Within r2SCAN+D3(BJ), C6H4ClN3 in Fdd2 is found to have a hole mass (harmonic mean over directions) of 3.925 m_e.

FePSe in P2₁/c (uniaxial strain ε = -1.5% along [001]) was studied in r²SCAN (remark: doubtful: the gap is so narrow that the bands may be inverted), where its hole mass (harmonic mean over directions) equals 1.085 m_e.

Within LDA, LiLuO2 in I41/amd (+1.5% biaxial strain in the (110) plane) is found to have a hole mass (harmonic mean over directions) of 0.999 m_e.

AgAu₃Bi₄O₈ in Imm2 was studied in r²SCAN, where its hole mass (harmonic mean over directions) equals 1.675 m_e.

Within LAK, Cu₂CdSiS₂Te₂ in C2 is found to have a hole mass (harmonic mean over directions) of 0.344 m_e.

Rb₂Na₃Br₅ in C2/m was studied in mTASK (remark: doubtful), where its hole mass (harmonic mean over directions) equals 1.956 m_e.

Within r2SCAN-L, CaLu₂O₄ in Fd-3m (remark: doubtful) is found to have a hole mass (harmonic mean over directions) of 1.818 m_e.

ZrPt₂S₆ in C2/m was studied in vdW-DF-cx, where its hole mass (harmonic mean over directions) equals 1.947 m_e.

CuGaSi2O6 in R3 was studied in PBEsol (remark: doubtful), where its hole mass (harmonic mean over directions) equals 4.001 m_e.

Within PBEsol, Ba2AlTaO6 in Fm-3m (remark: doubtful) is found to have a hole mass (harmonic mean over directions) of 1.180 m_e.

Within TASK, GeHfO3 in Pm-3m (at 3 GPa) (remark: doubtful) is found to have a hole mass (harmonic mean over directions) of 1.567 m_e.

Within GFN1-xTB (tight binding), tungsten(IV) sulfide in P-6m2 (biaxially strained by -0.75% in the (0001) plane) (remark: doubtful: it relaxed to a cell whose proportions differ from the given one's by over 8%) is found to have a hole mass (harmonic mean over directions) of 0.731 m_e, an energy relative to the unstrained cell of 1.468 meV/atom and a mean in-plane stress, positive in tension of -1.805 GPa. As measured, WS2 (single layer, P63/mmc) has a hole mass of 0.39 m_e (monolayer, film, 300 K, parabolic fit of ARPES bands).

Within TASK, Bi2S2Se in Pnnm is found to have a hole mass (harmonic mean over directions) of 0.248 m_e.

C32H22Br2O2 in P-1 was studied in vdW-DF-cx (remark: doubtful), where its hole mass (harmonic mean over directions) equals 1.518 m_e.

C₄H₄O₂ in P2₁ (P = 2 GPa) was studied in HSE06+D3 (remark: doubtful: two programs disagree under rVV10), where its hole mass (harmonic mean over directions) equals 2.464 m_e.

Within r²SCAN, SrMoS₄ in I4₁/amd (biaxially strained by +4.5% in the (001) plane) is found to have a hole mass (harmonic mean over directions) of 2.040 m_e, an energy relative to the unstrained cell of 14.36 meV/atom and a mean in-plane stress, positive in tension of 1.590 GPa.

K₂Al₃ in I4/mmm was studied in HISS+SOC (remark: doubtful), where its hole mass (harmonic mean over directions) equals 0.496 m_e.

Within r2SCAN+rVV10, C₄H₇N₃S₂ in P2₁/c (remark: doubtful: the cells may differ in a second way, such as a distortion that only some of them made, so their differences needn't come from the stated change) is found to have a hole mass (harmonic mean over directions) of 1.253 m_e.

Within optB88-vdW, Si2H4O2SSe in Pc (at 2 GPa) is found to have a hole mass (harmonic mean over directions) of 2.617 m_e.

KCdInCl₆ in P312 was studied in HSE06 (remark: doubtful), where its hole mass (harmonic mean over directions) equals 5.419 m_e.

Within rVV10, C₁₈H₈N₄O₂ in C2/m (P = 1 GPa) is found to have a hole mass (harmonic mean over directions) of 1.758 m_e.

K₃Ag₂AuAs₂ in C2/m ((001) biaxial strain, ε∥ = +2.4%, ε⊥ = 0) was studied in r²SCAN, where its hole mass (harmonic mean over directions) equals 0.603 m_e, its energy relative to the unstrained cell equals 5.137 meV/atom and its mean in-plane stress, positive in tension equals 1.201 GPa.

C₁₃H₆F₃I₂N in P2₁2₁2₁ (P = 6 GPa) was studied in LDA, where its hole mass (harmonic mean over directions) equals 1.089 m_e.

Within r²SCAN, Pb₃In₂O₅Se in P4/mmm (lattice parameters set to Ba₃In₂O₅Se values) is found to have a hole mass (harmonic mean over directions) of 0.458 m_e.

Within OFR2, Sn₃P₄ in P-43m is found to have a hole mass (harmonic mean over directions) of 0.416 m_e.

antimony(V) chloride in P6₃/mmc was studied in TASK (remark: doubtful), where its hole mass (harmonic mean over directions) equals 5.316 m_e.

C7H7NO2Se4 in P21/c was studied in rMS-RPBEl, where its hole mass (harmonic mean over directions) equals 2.747 m_e.

Ba₄YSbS₈ in Cmmm was studied in TASK (remark: doubtful), where its hole mass (harmonic mean over directions) equals 1.155 m_e.

C₁₈H₁₄O₂S₂ in P-1 (P = 1 GPa) was studied in r2SCAN+D3(BJ), where its hole mass (harmonic mean over directions) equals 1.462 m_e.

C₆H₅BrN₂ in P-1 (P = 1 GPa) was studied in r2SCAN+D3(BJ) (remark: doubtful), where its hole mass (harmonic mean over directions) equals 5.351 m_e.

Within HSE06+D3, C4H10F4GeS2 in P21/c (remark: doubtful) is found to have a hole mass (harmonic mean over directions) of 9.262 m_e.

Ge₂H₇NS in Cc was studied in rVV10, where its hole mass (harmonic mean over directions) equals 1.748 m_e.